Calculations on P substituting for As (site 2 of 2) in Ti3Ni4As4 (space group I-42m) (1 in 12) with GW (G0W0 from PBEsol) yield a theoretical largest spacing between adjacent energy levels near the Fermi level of 0.969 eV and a theoretical energy of the lowest unoccupied state relative to the highest occupied state of 0.969 eV.
Calculations on a neutral Mg vacancy in Mg2GeO4 (space group Pbam) (28-atom cell) with M05 yield a theoretical largest spacing between adjacent energy levels near the Fermi level of 3.130 eV, a theoretical energy of the lowest unoccupied state relative to the highest occupied state of 2.679 eV, a total magnetic moment per cell of 2 μ_B and a largest on-site spin moment of 0.651 μ_B. In experiments on Mg2GeO4 (spinel, Fd-3m), the optical gap is 5.1 eV (film, spectroscopic ellipsometry).
With DFT-PBEsol, we obtain for Cd5ZnSe4Te2 (space group Cm) a theoretical largest spacing between adjacent energy levels near the Fermi level of 0.402 eV and a theoretical energy of the lowest unoccupied state relative to the highest occupied state of 0.402 eV.
With DFT (LDA), we obtain for AlCu2InS3Se (space group P1) a theoretical largest spacing between adjacent energy levels near the Fermi level of 0.521 eV and a theoretical energy of the lowest unoccupied state relative to the highest occupied state of 0.521 eV.
Calculations on Ge4SSe4Sn (space group R3m) with DFT-HSE06 yield a theoretical largest spacing between adjacent energy levels near the Fermi level of 0.634 eV and a theoretical energy of the lowest unoccupied state relative to the highest occupied state of 0.634 eV.
Calculations on the point defect Na(Cu) in chalcopyrite BCuSe2 (1/8 substitution) with DFT-PBEsol yield a theoretical largest spacing between adjacent energy levels near the Fermi level of 1.335 eV and a theoretical energy of the lowest unoccupied state relative to the highest occupied state of 1.335 eV.
With DFT-PBEsol, we obtain for the point defect Sr(La) in Ba2LaO6Ta (space group R-3) (1/4 substitution) a theoretical largest spacing between adjacent energy levels near the Fermi level of 3.713 eV and a theoretical energy of the lowest unoccupied state relative to the highest occupied state of 0.000 eV.
With GFN1-xTB (tight binding), we obtain for the neutral point defect Li(i) in GeSi3 (space group P31m) (supercell of 72 atoms) a theoretical largest spacing between adjacent energy levels near the Fermi level of 0.341 eV and a theoretical energy of the lowest unoccupied state relative to the highest occupied state of 0.000 eV.
Calculations on the point defect Ga(Hg) (site 2 of 2) in Hg3Te5Zn2 (space group C2) (1/9 substitution) with DFT-HSE06 yield a theoretical largest spacing between adjacent energy levels near the Fermi level of 0.642 eV and a theoretical energy of the lowest unoccupied state relative to the highest occupied state of 0.000 eV.
With DFT-r2SCAN, we obtain for the point defect As(Ge) (site 2 of 2) in Ge2Si5Sn (space group Pmm2) (1/8 substitution) a theoretical largest spacing between adjacent energy levels near the Fermi level of 0.344 eV and a theoretical energy of the lowest unoccupied state relative to the highest occupied state of 0.000 eV.
With rSCAN, we obtain for spinel magnesium scandium selenide (space group Fd-3m) a theoretical largest spacing between adjacent energy levels near the Fermi level of 1.499 eV and a theoretical energy of the lowest unoccupied state relative to the highest occupied state of 1.499 eV. In experiments on MgSc2Se4 (Fd-3m), the optical gap is 2.3 eV (a weak edge, below a stronger one near 2.8 eV, at 295 K, from a Tauc plot of absorption, on a powder).
With HISS, we obtain for the neutral point defect Vac(Ga) in BiGa2O8Sb (space group Cmmm) (supercell of 48 atoms) (remark: doubtful) a theoretical largest spacing between adjacent energy levels near the Fermi level of 1.224 eV.
With DFT-HSE06, we obtain for Ge substituting for As in ZnIn2SnAs4 (space group I-42m) (1 in 16) (remark: doubtful: the cell isn't fully relaxed) a theoretical largest spacing between adjacent energy levels near the Fermi level of 0.220 eV and a theoretical energy of the lowest unoccupied state relative to the highest occupied state of 0.000 eV.
Calculations on the neutral point defect Cd(i) in Cd2MgSe4Zn (space group P-42m) (supercell of 32 atoms) with WC (remark: doubtful) yield a theoretical largest spacing between adjacent energy levels near the Fermi level of 0.836 eV.
Calculations on CdMnBr4 (space group R-3m) with DFT-HSE06 yield a theoretical largest spacing between adjacent energy levels near the Fermi level of 3.888 eV, a theoretical energy of the lowest unoccupied state relative to the highest occupied state of 3.888 eV and a largest on-site spin moment of 4.575 μ_B.
With DFT-HSE06, we obtain for As2B4PSb (space group Pmm2) a theoretical largest spacing between adjacent energy levels near the Fermi level of 1.218 eV and a theoretical energy of the lowest unoccupied state relative to the highest occupied state of 1.218 eV.
Calculations on NaRhSe2 (space group R3m) with DFT-HSE06 yield a theoretical largest spacing between adjacent energy levels near the Fermi level of 1.467 eV and a theoretical energy of the lowest unoccupied state relative to the highest occupied state of 1.467 eV.
With HSEsol, we obtain for a vanadium-on-Ti substitution in karrooite (magnesium dititanate) (1/12 substitution) a theoretical largest spacing between adjacent energy levels near the Fermi level of 3.274 eV, a theoretical energy of the lowest unoccupied state relative to the highest occupied state of 3.274 eV, a total magnetic moment per cell of 1 μ_B and a largest on-site spin moment of 0.981 μ_B. As measured, undoped MgTi2O5 (pseudobrookite, Cmcm) has a band gap of 3.4 eV.
Calculations on the point defect Br(O) (site 3 of 4) in AlLa3O6 (space group Cmc21) (1/24 substitution) with DFT-HSE06 yield a theoretical largest spacing between adjacent energy levels near the Fermi level of 3.522 eV, a theoretical energy of the lowest unoccupied state relative to the highest occupied state of 1.818 eV, a total magnetic moment per cell of 1 μ_B and a largest on-site spin moment of 0.060 μ_B.
Calculations on the point defect Zn(Ga) (6-fold site) in a sheet of digallium trisulfide (1/16 substitution) with DFT-HSE06 yield a theoretical largest spacing between adjacent energy levels near the Fermi level of 2.815 eV and a theoretical energy of the lowest unoccupied state relative to the highest occupied state of 0.000 eV.
With AK13, we obtain for Ruddlesden–Popper Sr3Ti2O7 (space group I4/mmm) a theoretical largest spacing between adjacent energy levels near the Fermi level of 2.397 eV and a theoretical energy of the lowest unoccupied state relative to the highest occupied state of 2.397 eV. Experiment gives Sr3Ti2O7 (I4/mmm) a band gap of 3.44 eV (powder, 295 K, diffuse reflectance).
Calculations on the point defect Sn(As) in diarsenic pentasulfide (space group C2/c) (1/8 substitution) with PBEsol0 (remark: doubtful) yield a theoretical largest spacing between adjacent energy levels near the Fermi level of 1.848 eV. In experiments on undoped As2S5 (amorphous), the optical gap is 2.2 eV (optical absorption edge).
Calculations on the neutral point defect P(Ga) (site 2 of 2) in AlAs2Ga3P2 (space group Cmm2) (supercell of 32 atoms) with DFT-HSE06 yield a theoretical largest spacing between adjacent energy levels near the Fermi level of 0.596 eV and a theoretical energy of the lowest unoccupied state relative to the highest occupied state of 0.495 eV.
With DFT-HSE06, we obtain for Pb substituting for Ga (next to 1 In, 2 S and 1 Se) in a sheet of In3Ga3SSe5 (1 in 9) a theoretical largest spacing between adjacent energy levels near the Fermi level of 1.202 eV and a theoretical energy of the lowest unoccupied state relative to the highest occupied state of 0.000 eV.